According to HSE06, monoclinic Sr₃Ba₃S₂Se₄ (space group C2) has a theoretical band gap of 2.96 eV.
At the MACE-MPA-0 (machine-learned potential) level, rhombohedral HfIn₂ZnO₆ (space group R3) shows an energy of formation of -2.21 eV per atom.
According to PET-OMat-S (machine-learned potential), orthorhombic CuCa₂O₃ (space group Immm) (uniaxial [100] strain of -2%) has a lowest optical phonon at the zone centre (negative if imaginary) of 155.9 cm⁻¹.
According to PBEsol, rhombohedral TlK₂AsI₆ (space group R3) has a theoretical band gap of 1.13 eV.
According to HSE06, monoclinic Li₃NaB₂F₁₀ (space group C2/m) (+1% (001) biaxial strain) has a lowest optical phonon at the zone centre (negative if imaginary) of -80.79 cm⁻¹.
At the HSE06 level, triclinic CdCu₂GeSe₂S₂ (space group P1) shows a lowest optical phonon at the zone centre (negative if imaginary) of 58.60 cm⁻¹.
According to r2SCAN+D3(BJ), orthorhombic TlKSeS (space group Ima2) has a hole mass (harmonic mean over directions) of 0.961 m_e and an energy of mixing from KTlSe2 and KTlS2 in the I4/mcm structure of 5.709 meV/atom.
At the PET-OMAD-S (machine-learned potential) level, hexagonal TaS (space group P6̄m2) shows a volume of 15.0 Å³ per atom.
According to r2SCAN+rVV10, monoclinic Au₂Ti (space group P2/m) has a volume of 17.0 Å³ per atom. As measured, Au2Ti (I4/mmm) has a volume of 16.74 Å³/atom (diffraction).
At the MACE-MPA-0 (machine-learned potential) level, tetragonal HgNa₂Te₂ (space group I4/mmm) shows an energy of formation of -0.62 eV per atom.
At the OFR2 level, tetragonal Y₂La₃Mg (space group P4/mmm) (uniaxial [110] strain of +1.5%) shows a theoretical band gap of 0.00 eV.
At the HSE06 level, InGaB2N4 (space group I-42m) (+0.8% uniaxial strain along [001]) shows a theoretical smallest direct gap of 3.230 eV.
According to PBEsol, trigonal PtKO₆I (space group P312) (+1.5% (112̄0) biaxial strain, out-of-plane dimension fixed) (remark: without LO-TO splitting) has a top optical phonon of 639 cm⁻¹.
At the PBEsol+SOC level, Sr2CaBN3 (space group P4/mmm) shows a mean electron mass of 0.29 electron masses.
At the rev-vdW-DF2 level, tetragonal InBa₅ (space group P4/mmm) (+2.4% (100) biaxial strain) shows a density of states within about 0.2 eV of the Fermi level of 1.476 states/eV per atom.
At the LDA level, MgLaPdSi2 (space group I-4m2) shows an energy of formation of -0.81 eV per atom.
At the PBEsol level, tetragonal AlCaBa₂ (space group P4/mmm) (lattice parameters set to Sr₂CaAl values) (remark: doubtful) shows a mean Fermi velocity of 2.920 10⁵ m/s.
According to AM05, tetragonal V₃NbY₄Si₄ (space group I4̄2m) (remark: doubtful: it includes the strain energy of another functional's geometry) has an energy of formation of -0.61 eV per atom.
According to r2SCAN, monoclinic CuLuSe₂ (space group C2/m) has a mean distance from the Lu site to its 9 nearest neighbours of 2.978 Å.
According to r2SCAN, HfNb3Zn4 (space group I4/mmm) has a density of states within about 0.2 eV of the Fermi level of 0.518 states/eV per atom.
According to HSE06, tetragonal AlCd₂AuS₄ (space group I4̄2m) has a volume of 23.1 Å³ per atom.
At the vdW-DF3-opt1 level, Li2TlI3 (space group P-4m2) (at 4 GPa) shows a volume of 28.4 Å³ per atom.
According to r2SCAN, monoclinic AuAg₂Pd₆Mg₃ (space group C2/m) (-0.8% (001) biaxial strain) has a theoretical band gap of 0.00 eV.
At the PBEsol level, tetragonal Pt₂FeCr (space group I4̄m2) shows a net moment of 0.12 μB per atom.
According to r2SCAN, rhombohedral BiScS₃ (space group R3c) (uniaxial [11̄00] strain of +0.8%) has a theoretical smallest direct gap of 1.930 eV.
At the PET-OMat-S+D3(BJ) (machine-learned potential) level, rhombohedral BiAsSe₃ (space group R3m) (at 3 gigapascals) (remark: without LO-TO splitting) shows a top optical phonon of 238 cm⁻¹.
According to RS-DDH, SnPb5O8 (space group P-1) has a theoretical band gap of 3.80 eV.
According to r2SCAN, rhombohedral Zn₄CuY (space group R3m) has a density of 7.067 g/cm³, a mean distance to the nearest neighbour of 2.705 Å, a lattice constant a of 5.179 Å, a lattice constant c of 12.56 Å and a mean distance from the Cu site to its 6 nearest neighbours of 2.573 Å.
At the PBEsol level, tetragonal Al₂GaHf (space group I4/mmm) (remark: without LO-TO splitting) shows a top optical phonon of 315 cm⁻¹.
At the PBEsol level, tetragonal Nb₄Ta₃Ti (space group P4/mmm) shows a volume of 17.4 Å³ per atom.
According to HSE06, orthorhombic RhNiMo₂ (space group Cmmm) has a density of states within about 0.2 eV of the Fermi level of 0.549 states/eV per atom and a mean Fermi velocity of 5.157 10⁵ m/s.
At the OFR2 level, Rh2PtAl3 (space group P4/mmm) shows a density of states within about 0.4 eV of the Fermi level of 0.426 states/eV per atom.